## Mg14AlBi (P-6m2)
PBEsol results
density of electronic states g(E) within roughly 0.4 eV on either side of the Fermi level: 0.417 states/eV per atom

## SnZnO2 (P4mm), at 6 GPa
LDA results
remark: doubtful: it relaxed to a cell whose proportions differ from the given one's by over 8%
effective mass of electrons: 0.60 m₀

## tetragonal RuCo₄ (I4/mmm, no. 139), at 3 gigapascals
PBE results
magnetization M: 1.16 μ_B/atom

## MgP₂ZrS₆, 2D form, in the unit cell of MgP₂TiS₆
r²SCAN results
electronic density of states at the Fermi level N(E_F): 0.510 states/eV per atom

## MgS (P63mc), +2% biaxial strain in the (0001) plane
PET-OMat-S (machine-learned potential) results
energy relative to the unstrained structure: 5.461 meV atom⁻¹
average in-plane stress (σ_xx + σ_yy)/2 (tensile > 0): 1.859 GPa

## hexagonal Cr₃TlTe₃ (P6₃/m, no. 176)
PBEsol results
density: 7.855 g/cm^3
average nearest-neighbor distance: 2.661 Å
a-axis lattice constant: 9.315 Å
cell length c: 4.181 Å
avg. NN distance at the Cr site (10 neighbors): 2.555 Å

## Sn₃Ge₅S₄Se₄, 2D form, in-plane ε_xx = ε_yy = +1%
PBEsol results
calculated VBM–CBM gap: 0.72 eV

## CuZn2I6, sheet
r²SCAN results
remark: doubtful
largest local magnetic moment (spin contribution): 0.360 μB

## tetragonal SiMoTa₂O₈ (P-4m2, no. 115)
PBEsol results
magnetization M: 0.19 μ_B/atom

## cubic Al (Fm-3m, no. 225)
PBEsol+D3(BJ) results
mean atomic volume: 15.6 Å³/atom
experiment: volume 16.60 Å³/atom (diffraction)

## α-PbO (P4/nmm)
PBE results
remark: doubtful
direction-averaged hole mass m_h (harmonic mean): 2.314 m₀

## K2TaBiO6 (Fm-3m)
r²SCAN results
remark: without LO-TO splitting
highest phonon wavenumber at q = 0 (without LO–TO splitting): 839 cm^-1

## antifluorite Li₂O, ε_biax = +0.8% in the (111) plane
PBEsol results
a-axis lattice constant: 4.603 Å
density: 2.035 g/cm^3
average nearest-neighbor distance: 1.978 Å
distance from oxygen to the closest atom in its first coordination shell: 1.978 Å
distance from O to its farthest first-shell neighbor: 1.998 Å
out-of-plane strain normal to (111): -0.446 %
experiment: unstrained Li2O (Fm-3m): a = 4.61 Å (300 K, neutron diffraction), density 2 g/cm³ (293 K)

## rhombohedral Nb₂CN (R-3m, no. 166), ε_biax = +1% in the (10-10) plane
PBEsol results
a-axis lattice constant: 3.119 Å
cell length c: 15.50 Å
density: 8.019 g/cm^3
average nearest-neighbor distance: 2.188 Å
distance from carbon to the closest atom in its first coordination shell: 2.162 Å
distance from C to its farthest first-shell neighbor: 2.173 Å

## hexagonal ordered Si₀.₅Ge₀.₅ (P-6m2, no. 187), ε_biax = -1.5% in the (10-10) plane
LDA results
mean atomic volume: 20.1 Å³/atom

## In2GaTe2Se (P3m1)
r²SCAN results
density of electronic states g(E) within roughly 0.2 eV on either side of the Fermi level: 0.369 states/eV per atom

## TiCr3Al2C2 (P3m1)
PET-OMAD-S (machine-learned potential) results
mean atomic volume: 11.4 Å³/atom

## tetragonal YRu₂P₂ (I4/mmm, no. 139), uniaxial strain ∥ [001]: +2%, transverse dimensions constant
PBE results
density of electronic states g(E) within roughly 0.2 eV on either side of the Fermi level: 0.382 states/eV per atom
energy relative to the unstrained structure: 4.050 meV atom⁻¹
uniaxial stress (tension positive): 3.963 GPa

## monoclinic CdMg₂ZnS₃Se (Cm, no. 8), (001) biaxial strain, ε_∥ = +2.4%, ε_⊥ = 0
LDA results
calculated VBM–CBM gap: 1.60 eV

## SbAsSe₂Te, 2D form
HSE06 results
remark: doubtful
EA: 4.57 eV

## CaHBr (P4/nmm), -1% biaxial strain in the (001) plane
revPBE+D3(BJ) results
remark: doubtful: it relaxed to a cell whose proportions differ from the given one's by over 8%
lowest optical-branch frequency at the BZ center (negative for an imaginary mode): 100.5 cm^-1

## monoclinic ordered MnSe₀.₅Te₀.₅ (P2/m, no. 10)
PET-OMat-S (machine-learned potential) results
mean atomic volume: 22.3 Å³/atom

## trigonal Hg₃SSeTe (P3m1, no. 156), ε_biax = +0.8% in the (0001) plane
PBE results
a-axis lattice constant: 4.498 Å
cell length c: 10.89 Å
density: 7.316 g/cm^3
average nearest-neighbor distance: 2.690 Å
distance from tellurium to the closest atom in its first coordination shell: 2.830 Å
distance from Te to its farthest first-shell neighbor: 2.864 Å

## rhombohedral Sc₂O₃ (R-3c, no. 167)
PBEsol results
calculated VBM–CBM gap: 4.17 eV
experiment: Sc2O3 (cubic, Ia-3): band gap 6.0 eV

## blue gold (AuIn₂)
PBE results
mean atomic volume: 25.2 Å³/atom
experiment: volume 22.91 Å³/atom (diffraction)

## stannite Cu₂ZnGeSe₄ (I-42m, no. 121), ε_biax = +1% in the (001) plane
PBEsol results
energy relative to the unstrained structure: 0.966 meV atom⁻¹
average in-plane stress (σ_xx + σ_yy)/2 (tensile > 0): 0.749 GPa

## tetragonal Sr₂SnTiO₆ (P4/mmm, no. 123)
CHGNet 0.3.0+D3(BJ) (machine-learned potential) results
mean atomic volume: 12.9 Å³/atom

## MgZn3O4 (P3m1), +1% biaxial strain in the (0001) plane
PBEsol results
direction-averaged hole mass m_h (harmonic mean): 0.614 m₀
energy relative to the unstrained structure: 1.470 meV atom⁻¹
average in-plane stress (σ_xx + σ_yy)/2 (tensile > 0): 2.080 GPa

## monoclinic HfTi₃Si₂Ge₂ (Pm, no. 6), ε_biax = -0.75% in the (001) plane
r²SCAN results
distance from Ge to its farthest first-shell neighbor: 2.989 Å
out-of-plane strain normal to (001): 0.671 %

## tetragonal NbMoNi₄Al₂ (P4/mmm, no. 123)
AM05 results
mean atomic volume: 12.7 Å³/atom

## orthorhombic ordered Sn₀.₅Si₀.₅O₂ (Cmmm, no. 65), shear strain of +2.25% between the [001] and [010] directions
PBEsol results
remark: without LO-TO splitting
highest phonon wavenumber at q = 0 (without LO–TO splitting): 826 cm^-1

## rhombohedral Ga₆AlP₃As₄ (R3m, no. 160), uniaxial strain ε = +3% along [11-20]
r²SCAN results
effective mass of electrons: 0.20 m₀